Simulation summary

r2SCAN gives CaCd2P2 (P-3m1, #164) (at 1.5 GPa) a hole mass (harmonic mean over directions) of 0.213 m_e. PBE+D3(BJ) predicts that Al2NP (R3m) (+0.5% uniaxial strain along [11-20]) (remark: without LO-TO splitting) has a top optical phonon of 646 cm⁻¹. MACE-MPA-0 (machine-learned potential) predicts that Eu3Pd4In4 (I-43m, #217) (remark: without LO-TO splitting) has a top optical phonon of 222 cm⁻¹. PBEsol predicts that α-cristobalite SiO2 (P4_12_12, #92) has a volume of 14.9 Å³ per atom. Experiment gives SiO2 (P41212) a volume of 14.40 Å³/atom (338 K, diffraction). PET-OMat-S (machine-learned potential) predicts that A15 V3Ge (+0.75% uniaxial strain along [001]) has a volume of 13.5 Å³ per atom. Measurements on unstrained V3Ge (Pm-3n) find a volume of 13.69 Å³/atom (diffraction). PBEsol gives Nb2MoN3 (Immm, #71) a density of states within about 0.2 eV of the Fermi level of 0.571 states/eV per atom. PET-OMAD-S (machine-learned potential) predicts that wurtzite ZnS (P6_3mc, #186) has a volume of 19.2 Å³ per atom. Measurements on it find a volume of 19.81 Å³/atom (diffraction). PBE gives MgSe (P6_3mc, #186) an energy of formation of -1.25 eV per atom. In the lab, MgSe (phase not stated) shows a formation enthalpy of -272.9 kJ/mol. r2SCAN gives PbZnSnSe4 (I-4, #82) a volume of 31.5 Å³ per atom. SevenNet-l3i5 (machine-learned potential) gives tetragonal LLTO (LiLaTi2O6) a lowest optical phonon at the zone centre (negative if imaginary) of -207.9 cm⁻¹. SevenNet-l3i5 (machine-learned potential) gives hcp Sr (P63/mmc) a volume of 55.0 Å³ per atom. When Sr (Fm-3m) is measured, the volume is 56.32 Å³/atom (diffraction). GW (G0W0 from PBEsol) gives ordered Hf0.5Zr0.5O2 (Pc, #7) (-1.5% biaxial strain in the (001) plane) a calculated smallest direct gap of 5.858 eV. SevenNet-l3i5+D3(BJ) (machine-learned potential) gives Ge3As4 (I-43d) (+1.6% biaxial strain in the (001) plane) a volume of 21.8 Å³ per atom. PET-OMat-S (machine-learned potential) gives TaRuCo2 (P4/mmm, #123) a volume of 13.0 Å³ per atom. PBE+D3(BJ) gives Ga6N5P (P3m1, #156) a density of states within about 0.4 eV of the Fermi level of 0.045 states/eV per atom. PBE predicts that CdZnSnO4 (Imma, #74) (remark: doubtful: the gap is so narrow that the bands may be inverted) has a hole mass (harmonic mean over directions) of 1.583 m_e. SCAN gives LuYAl2O6 (R32, #155) a mean electron mass of 1.13 electron masses. GFN1-xTB (tight binding) gives ordered Sn0.5Ge0.5Si2N4 (Pm, #6) (+1.5% biaxial strain in the (001) plane) an energy relative to the unstrained cell of 4.246 meV/atom and a mean in-plane stress, positive in tension of 3.895 GPa. LDA gives cubic NaTaO3 (Pm-3m, #221) a volume of 12.0 Å³ per atom. Experiment gives it a volume of 12.15 Å³/atom (diffraction). PBE predicts that SnTiFe2H2 (Amm2) has an energy of formation of 0.08 eV per atom. PBEsol gives NiPd2In (F-43m) (at 6 GPa) a lattice constant a of 6.112 Å, a density of 11.24 g/cm³, a mean distance to the nearest neighbour of 2.647 Å, a shortest distance from Pd to its first shell of neighbours of 2.647 Å, a longest distance from Pd to its first shell of neighbours of 2.647 Å and a change in volume of -3.170 %. r²SCAN+D3(BJ) gives LiS2O2Cl (Imm2, #44) a hole mass (harmonic mean over directions) of 1.487 m_e. PBE predicts that SnSrHf2O6 (P4/mmm, #123) (at 12 GPa) has a volume of 13.2 Å³ per atom. LDA gives Na3PS4 (P-42_1c, #114) a lattice constant a of 6.762 Å, a lattice constant c of 6.884 Å, a density of 2.408 g/cm³, a mean distance to the nearest neighbour of 2.325 Å, a shortest distance from Na to its first shell of neighbours of 2.751 Å and a longest distance from Na to its first shell of neighbours of 2.936 Å. As measured, it has a = 6.952, c = 7.076 Å (tetragonal, diffraction). As measured, Na3PS4 (cubic, I-43m) has a density of 2.2 g/cm³ (approximate value).